Computed values

monoclinic La<sub>2</sub>CoAg (space group P2<sub>1</sub>/m, monoclinic), uniaxially strained by -1.5% along [010] | DFT-PBEsol | mean density of states in a window of roughly ±0.2 eV centred on E<sub>F</sub> 0.768 states/eV per atom
B20 MnSi (space group P213), +0.5% uniaxial strain along [001] | DFT (r2SCAN) | mean density of states in a window of roughly ±0.2 eV centred on E<sub>F</sub> 0.254 states/eV per atom | spin polarisation of the electronic states near the Fermi level -47.15 % | maximum atom-resolved spin moment 2.270 μB [measured: unstrained MnSi (cubic B20, P213): ordered moment = 0.4 μB (for Mn, 0 K)]
tetragonal Fe<sub>7</sub>Pt (space group I4/mmm, tetragonal) | DFT-PBEsol | mean density of states in a window of roughly ±0.2 eV centred on E<sub>F</sub> 0.730 states/eV per atom | spin polarisation of the electronic states near the Fermi level -12.43 % | maximum atom-resolved spin moment 2.612 μB | E<sub>MCA</sub> (positive: easy axis, negative: easy plane) 0.056 meV/atom | magnetocrystalline anisotropy constant K (K > 0 for an easy axis) 0.763 MJ/m³ | orbital moment of the most magnetic element 0.059 μB
tetragonal CaFeIrGe<sub>2</sub> (space group I-4m2, tetragonal), under biaxial strain of +1.5% in the (100) plane | HISS | mean density of states in a window of roughly ±0.2 eV centred on E<sub>F</sub> 0.272 states/eV per atom | spin polarisation of the electronic states near the Fermi level 26.25 % | maximum atom-resolved spin moment 3.279 μB
rhombohedral Sb<sub>3</sub>Se<sub>4</sub> (space group R-3m, rhombohedral) | vdW-DF | mean density of states in a window of roughly ±0.2 eV centred on E<sub>F</sub> 0.486 states/eV per atom
tetragonal LaCoGe (space group P4/nmm, tetragonal) | DFT (r2SCAN) (remark: doubtful: it relaxed to a cell whose proportions differ from the given one's by over 8%) | mean density of states in a window of roughly ±0.2 eV centred on E<sub>F</sub> 0.612 states/eV per atom | spin polarisation of the electronic states near the Fermi level -27.33 % | maximum atom-resolved spin moment 1.465 μB | orbital moment of the most magnetic element 0.065 μB
tetragonal Nb<sub>5</sub>Te<sub>2</sub> (space group I4/mmm, tetragonal), under biaxial strain of +2% in the (001) plane | r²SCAN+D3(BJ) | mean density of states in a window of roughly ±0.2 eV centred on E<sub>F</sub> 0.806 states/eV per atom | average in-plane stress (tensile positive) 5.157 GPa
rhombohedral Ag<sub>4</sub>In (space group R-3m, rhombohedral) | DFT (r2SCAN) | mean density of states in a window of roughly ±0.2 eV centred on E<sub>F</sub> 0.268 states/eV per atom
monoclinic Sc<sub>4</sub>PTeSeS (space group P2/m, monoclinic) | DFT (LDA) | mean density of states in a window of roughly ±0.2 eV centred on E<sub>F</sub> 0.471 states/eV per atom
Mn6Si3Ge (space group R3m), at 12 GPa | DFT (r2SCAN) | mean density of states in a window of roughly ±0.2 eV centred on E<sub>F</sub> 0.600 states/eV per atom | spin polarisation of the electronic states near the Fermi level 6.89 % | maximum atom-resolved spin moment 1.659 μB
hexagonal WNi<sub>7</sub> (space group P-6m2, hexagonal) | DFT (r2SCAN) (remark: doubtful: the average over energy may be far from the value at the Fermi level itself, and can even change the other way) | mean density of states in a window of roughly ±0.2 eV centred on E<sub>F</sub> 0.916 states/eV per atom
tetragonal CrPt<sub>4</sub>Ni<sub>3</sub> (space group I4/mmm, tetragonal), uniaxially strained by -3.6% along [001] | DFT-PBEsol | mean density of states in a window of roughly ±0.2 eV centred on E<sub>F</sub> 1.502 states/eV per atom | spin polarisation of the electronic states near the Fermi level 4.78 % | maximum atom-resolved spin moment 2.096 μB | E<sub>MCA</sub> (positive: easy axis, negative: easy plane) -0.293 meV/atom | magnetocrystalline anisotropy constant K (K > 0 for an easy axis) -3.659 MJ/m³ | orbital moment of the most magnetic element 0.071 μB
tetragonal Ti<sub>2</sub>Cu<sub>4</sub>Ni<sub>2</sub>B (space group I4/mmm, tetragonal) | DFT (r2SCAN) | mean density of states in a window of roughly ±0.2 eV centred on E<sub>F</sub> 1.053 states/eV per atom
NaGaTe2 (space group R-3m), with the lattice vectors of NaScTe2 | DFT (LDA) (remark: doubtful) | mean density of states in a window of roughly ±0.2 eV centred on E<sub>F</sub> 0.378 states/eV per atom
tetragonal Ba<sub>2</sub>In<sub>2</sub>P<sub>2</sub>O (space group I4/mmm, tetragonal) | DFT (r2SCAN) | mean density of states in a window of roughly ±0.2 eV centred on E<sub>F</sub> 0.487 states/eV per atom
PtFe (space group R-3m) | OFR2 | mean density of states in a window of roughly ±0.2 eV centred on E<sub>F</sub> 0.764 states/eV per atom | average v<sub>F</sub> 4.522 10⁵ m/s | spin polarisation of the electronic states near the Fermi level -53.17 % | maximum atom-resolved spin moment 2.939 μB [measured: PtFe (CuAuI type, P4/mmm): ordered moment = 2.8 μB (for Fe, 300 K, atomically ordered)]